Computed values

compound, symmetry, case, theory, remark, result, experimental value
CoNiCu2, Imm2, +3% uniaxial strain along [001], SevenNet-0 (machine-learned potential), -, average volume per atom 11.4 Å3/atom, -
Al₃YO₆, #12, under biaxial strain of -2.4% in the (001) plane, DFT (r2SCAN), -, electron effective mass m* 0.43 m_e, -
MnCoNi2, Pmmm, -2.4% uniaxial strain along [100], DFT (PBEsol), -, net spin moment 0.00 μB/atom, -
BeCdSSe, #156, -, MACE-MPA-0 (machine-learned potential), without LO-TO splitting, ω_max(Γ) 517 cm^-1, -
PdPtCo₂, #65, -2% uniaxial strain parallel to [001], PET-OMat-S (machine-learned potential), -, axial stress under uniaxial loading (tensile positive) -6.073 GPa, -
β-trisilicon tetranitride, -, at 9 gigapascals, DFT (PBEsol), -, hole effective mass (harmonic mean over directions) 0.985 m_e, -
CsAgH4SO5, Cm, -, MACE-MPA-0 (machine-learned potential), -, average volume per atom 15.7 Å3/atom, -
Al₃Ga₂YN₆, #156, under biaxial strain of +1% in the (112̄0) plane, DFT (PBEsol), doubtful, hole effective mass (harmonic mean over directions) 0.547 m_e, -
Sr₂Cs₅As₃, #139, under biaxial strain of -0.75% in the (100) plane, WC, -, strain energy 0.420 meV/atom; mean in-plane normal stress in the tension-positive convention -0.237 GPa, -
ordered Si₂.₅Ge₀.₅C₂, #8, "(001) biaxial strain, ε_∥ = +2.4%, ε_⊥ = 0", DFT (PBEsol), -, density of states within about 0.2 eV of the Fermi energy 0.096 states/eV per atom; mean in-plane normal stress in the tension-positive convention 8.894 GPa, -
CoFeMn, #107, shear strain of +3.38% between the [100] and [001] directions, DFT (r2SCAN), -, net spin moment 2.51 μB/atom, -
CuAlO2, P4/mmm, -, optB88-vdW, doubtful: it includes the strain energy of another functional's geometry, enthalpy of formation -1.56 eV/atom, -
Hg₂CdTe₃, #44, "(001) biaxial strain, ε_∥ = +2.4%, ε_⊥ = 0", DFT-LDA, -, computed E_g 0.00 eV, -
SnSi3, P3m1, -, rSCAN, -, average volume per atom 23.5 Å3/atom, -
Cu₂P₂S₇, #12, -, DFT-LDA, doubtful: it includes the strain energy of another functional's geometry, enthalpy of formation -0.08 eV/atom, -
cassiterite (stannic oxide), -, -, RPBE, -, computed E_g 0.66 eV, "band gap = 3.6 eV (300 K, optical)"
Ni₃CoSi₄, #6, -, DFT (PBEsol), doubtful: it includes the strain energy of another functional's geometry, enthalpy of formation -0.60 eV/atom, -
21R-carborundum, -, -, r²SCAN+rVV10, doubtful: it includes the strain energy of another functional's geometry, enthalpy of formation -0.36 eV/atom, "SiC (3C, F-43m): formation enthalpy = -62.7 kJ/mol (298 K)"
cubic rhenium(VI) oxide, #221, "(110) biaxial strain, ε_∥ = +1.5%, ε_⊥ = 0", PET-OMat-S (machine-learned potential), -, lowest optical-branch frequency at the BZ center (negative for an imaginary mode) 306.1 cm^-1, -
Sn₂Si₃C₄Ge, #156, -, rev-vdW-DF2, -, lattice constant a 3.168 Å; lattice parameter c 16.80 Å; density 5.030 g/cc; mean nearest-neighbor separation 2.042 Å, -
Si11GeN16, P1, "+2% uniaxial strain along [001], other dimensions held", SevenNet-l3i5+D3(BJ) (machine-learned potential), -, strain energy 5.079 meV/atom; axial stress under uniaxial loading (tensile positive) 7.574 GPa, -
L10 FeNi, -, -, DFT (PBE), without LO-TO splitting, ω_max(Γ) 286 cm^-1, -
AlCuNiMo, #47, under biaxial strain of -0.5% in the (001) plane, DFT (PBEsol), -, lattice constant a 3.639 Å; unit-cell parameter b 3.679 Å; lattice parameter c 3.822 Å; density 7.957 g/cc; mean nearest-neighbor separation 2.587 Å; minimum distance from Cu to its nearest neighbors 2.587 Å, -
LaGaPb, P63/mmc, -, DFT (PBEsol), -, average volume per atom 26.7 Å3/atom, -
NbBiLi₂O₆, #146, -, DFT (PBEsol), -, computed E_g (direct) 1.677 eV, -
BiNaO₂, #99, -, hybrid DFT (HSE06), -, computed E_g 2.04 eV, -
α-cristobalite silicon dioxide, -, shear strain of +2.25% between the [110] and [001] directions, HSE06@PBE, -, computed E_g 7.39 eV, "unstrained SiO2 (amorphous, fused silica): band gap = 9.0 eV (298 K)"
C14 Fe₂Zr, #194, at 4.5 gigapascals, DFT (PBE), -, density of states within about 0.4 eV of the Fermi energy 0.970 states/eV per atom; spin polarization P close to the Fermi level -9.94 %; highest spin moment of any atom 1.790 Bohr magnetons, "Fe2Zr (MgCu2 type, Fd-3m) at ambient pressure: ordered moment = 1.56 μB (for Fe)"
ZnMgGe₂O₆, #146, -, DFT (PBEsol), -, electron effective mass m* 0.28 m_e, -
AlGa₄NAs₄, #160, -, SevenNet-0 (machine-learned potential), -, enthalpy of formation -0.23 eV/atom, -
CuMgO₂, #187, -, DFT (r2SCAN), -, electronic DOS g(E_F) 0.358 states/eV per atom; avg. Fermi velocity v_F 3.382 10⁵ m/s; spin polarization P close to the Fermi level -2.01 %; highest spin moment of any atom 0.335 Bohr magnetons, -
B2 AlSc, #221, "(111) biaxial strain, ε_∥ = +4.5%, ε_⊥ = 0", PET-OMAD-S (machine-learned potential), -, lowest optical-branch frequency at the BZ center (negative for an imaginary mode) 237.5 cm^-1, -